First-principles data

1. Pd3Ni3V2 (Fmmm), at the lattice parameters of V2Pd3Au3: PBEsol density of states within about 0.2 eV of the Fermi level 1.465 states/eV per atom, spin polarisation near the Fermi level 92.51 %, shear modulus (Hill average) 49.67 GPa, Young's modulus (Hill average) 118.2 GPa, largest spin moment on one atom 1.589 μB, Poisson's ratio (Hill average) 0.191
2. Ti3Co3Si2Ge (P-6): MGGAC density of states within about 0.2 eV of the Fermi level 0.643 states/eV per atom
3. Fe2Ni3Cu (P4/mmm), -1.5% biaxial strain in the (110) plane: r²SCAN density of states within about 0.2 eV of the Fermi level 0.618 states/eV per atom, spin polarisation near the Fermi level -57.39 %, largest spin moment on one atom 2.856 μB
4. PtNi (Pmma), P = 6 GPa: PBEsol density of states within about 0.2 eV of the Fermi level 1.620 states/eV per atom, mean Fermi velocity 2.378 10⁵ m/s, spin polarisation near the Fermi level -46.47 %, largest spin moment on one atom 0.643 μB; vs expt.: Ni0.5Pt0.5 (alloy, Fm-3m) at ambient pressure: ordered moment 0.28 μB (for Ni, magnetic diffuse neutron scattering)
5. Dy2O2Se (P-3m1): PBEsol density of states within about 0.2 eV of the Fermi level 2.490 states/eV per atom, spin polarisation near the Fermi level -99.97 %, largest spin moment on one atom 4.803 μB; vs expt.: ordered moment 9 μB (for Dy, 1.5 K)
6. Sn4CGe3 (P3m1), strained +1.8% in shear between [0001] and [1-100]: r²SCAN (remark: doubtful) density of states within about 0.2 eV of the Fermi level 0.238 states/eV per atom
7. CdRh7 (Fm-3m): r²SCAN density of states within about 0.2 eV of the Fermi level 1.137 states/eV per atom
8. CuFeHf4P2 (Pm), +3% uniaxial strain parallel to [001]: BEEF-vdW density of states within about 0.2 eV of the Fermi level 0.614 states/eV per atom